First-principles data

| Crystal | Symmetry | Case | Method | Remark | Result | observed |
|---|---|---|---|---|---|---|
| D024 TiPd3 | P63/mmc | As substituting for Pd (site 2 of 2), 1 in 36 | r2SCAN meta-GGA | doubtful: the average over energy may be far from the value at the Fermi level itself, and can even change the other way | density of states within about 0.4 eV of the Fermi energy 0.662 states/eV per atom | - |
| K2LaO6I | Fm-3m | neutral I vacancy, 40-atom cell, from the pure elements | r2SCAN meta-GGA | doubtful | defect formation energy 13.31 eV | - |
| (110) gallium niobate surface | Pnc2 | 8.5 Å film | SevenNet-0 (machine-learned potential) | - | surface energy γ 0.90 J m-2 | - |
| B19 PtV | - | - | MEAM (force field) | - | average volume per atom 14.0 Å³/atom | PtV (P4/mmm): volume 14.08 Å³/atom (diffraction) |
| Bi2CuKS4 | P21 | Ag_K defect, 1 in 4 | r2SCAN+D3(BJ)-ATM+SOC | doubtful: it includes the strain energy of another functional's geometry | energy of substitution 3.16 eV | - |
| Cr2FeKO8 | C2/m | Fe_i[0] defect, 36-atom cell | r2SCAN meta-GGA | not the ground state; doubtful | M_tot per cell 17 Bohr magnetons; maximum local spin moment 3.850 Bohr magnetons | - |
| Zr2Ti2C3 | C2/m | (001) surface, 5.3 Å film | HSEsol | - | vacuum work function 3.37 eV | - |
| (010) CdPb2SSe2 surface | Imm2 | 8.9 Å film | HSE06 hybrid DFT | doubtful: it includes the strain energy of another functional's geometry | surface energy γ 0.21 J m-2 | - |
| (0001) Au2Pt7 surface | P-31m | 13.7 Å film | r2SCAN meta-GGA | - | vacuum work function 5.82 eV | - |
| Ni3Pt | Cmmm | Ga_Pt defect, 1 in 8 | r2SCAN meta-GGA | - | density of states within about 0.4 eV of the Fermi energy 1.033 states/eV per atom; spin polarisation of the electronic states near the Fermi level -68.71 %; M_tot per cell 20.29 Bohr magnetons; maximum local spin moment 0.878 Bohr magnetons | - |
| InCrS3 | - | sheet | LDA+U | - | maximum local spin moment 3.087 Bohr magnetons | - |
| CdI2-type silicon disulfide | - | Se_S defect, 5.56% Se | mBEEF | - | calculated largest Eg near the Fermi energy 1.854 eV; calculated highest occupied to lowest unoccupied eigenvalue gap 1.854 eV | - |
| Ni8Sn2Sb | Immm | neutral Sn vacancy, 33-atom cell | HSE06 hybrid DFT | - | density of states within about 0.4 eV of the Fermi energy 0.520 states/eV per atom | - |
| (100) nickel selenite surface | Pnma | 11.7 Å film | PET-OMat-S (machine-learned potential) | not the ground state | surface energy γ 0.56 J m-2 | - |
| Al4Zr2C5 | R-3m | As substituting for Al (site 2 of 2), 1 in 12 | r2SCAN meta-GGA | - | energy of substitution 2.17 eV | - |
| InGa4As4Sb | Cm | - | PET-OMat-S (machine-learned potential) | - | bulk modulus 53 GPa | - |